r²SCAN+SOC run on Pt6AgIn [P4/mmm] finished: average DOS within approximately ±0.4 eV of the Fermi level = 0.782 states/eV per atom
r²SCAN+D3(BJ)-ATM run on TaW3MoN5 [P3m1, No. 156] finished: average DOS within approximately ±0.4 eV of the Fermi level = 0.439 states/eV per atom
MS0 run on TaWS2Se2 [P3m1, No. 156], substitutional Sb impurity at the W site, 1/4 substitution finished: average DOS within approximately ±0.4 eV of the Fermi level = 0.433 states/eV per atom
r²SCAN+rVV10 run on L12 Fe3Ge, substitutional Ta impurity at the Fe site, 1/24 substitution finished: average DOS within approximately ±0.4 eV of the Fermi level = 0.441 states/eV per atom, DOS spin polarization near E_F = -8.05 %, net spin magnetization integrated over the cell = 59.36 Bohr magnetons, maximum local spin moment = 2.804 Bohr magnetons
GGA-PBEsol run on Hf2MoGa5 [I4/mmm, No. 139], neutral antisite Ga on the Hf sublattice, cell size N_atoms = 32 finished: average DOS within approximately ±0.4 eV of the Fermi level = 0.470 states/eV per atom
r²SCAN+D3(BJ) run on 2H-NbS2 [P6_3/mmc, No. 194], substitutional La impurity at the Nb site, 1/8 substitution finished: average DOS within approximately ±0.4 eV of the Fermi level = 0.543 states/eV per atom
HSE06 run on Nb8Co [I4/mmm, No. 139] finished: average DOS within approximately ±0.4 eV of the Fermi level = 0.729 states/eV per atom
GGA-PBEsol run on InB2As3 [Imm2] (remark: doubtful: it relaxed to a cell whose proportions differ from the given one's by over 8%) finished: average DOS within approximately ±0.4 eV of the Fermi level = 0.078 states/eV per atom, Hill-averaged shear modulus G_H = 62.36 GPa, modulus of elasticity (Hill average) = 154.6 GPa, ν (Hill average) = 0.239, polycrystalline longitudinal sound velocity = 5.639 km/s, polycrystalline transverse sound velocity = 3.300 km/s
r²SCAN run on Ti2Si3 [P63/mmc] finished: average DOS within approximately ±0.4 eV of the Fermi level = 0.489 states/eV per atom
GGA-PBEsol run on FeAl2Cd4 [C2/m] finished: average DOS within approximately ±0.4 eV of the Fermi level = 0.499 states/eV per atom, DOS spin polarization near E_F = -30.63 %, maximum local spin moment = 1.203 Bohr magnetons, energy of mixing ΔE_mix (reference states: FeAl6 and FeCd6, both in space group Cmcm) = 70.23 meV atom⁻¹
MS-PBEl run on InAl5 [P4/mmm], Zn substituting for Al (site 1 of 3), 1 in 20 (remark: doubtful: the k-mesh, or the interpolation on it, may be too coarse) finished: average DOS within approximately ±0.4 eV of the Fermi level = 0.377 states/eV per atom
GGA-PBEsol run on La2Ir3RhGe4 [P-4m2, No. 115], neutral antisite Ir on the Ge sublattice (site 3 of 3), cell size N_atoms = 30 finished: average DOS within approximately ±0.4 eV of the Fermi level = 0.551 states/eV per atom
HSEsol run on Sr3Ni4Sb4 [I-42m, No. 121], substitutional La impurity at the Sr site, 1/9 substitution finished: average DOS within approximately ±0.4 eV of the Fermi level = 0.422 states/eV per atom
r²SCAN run on Sr4AgPtPd6Al8 [I-42m, No. 121] finished: average DOS within approximately ±0.4 eV of the Fermi level = 0.472 states/eV per atom, energy of mixing ΔE_mix (reference states: Sr2PtPd3Al4 and Sr2AgPd3Al4, both in space group P-4m2) = -0.616 meV atom⁻¹
r²SCAN run on ZrTiSeTe3 [Pm, No. 6], substitutional Al impurity at the Ti site, 1/4 substitution finished: average DOS within approximately ±0.4 eV of the Fermi level = 0.279 states/eV per atom
vdW-DF-cx run on Co2B [I4/mcm, No. 140] finished: average DOS within approximately ±0.4 eV of the Fermi level = 1.086 states/eV per atom, DOS spin polarization near E_F = -47.93 %, maximum local spin moment = 0.922 Bohr magnetons; vs experiment: ordered moment = 0.8 μB (tetragonal CuAl2-type, for Co)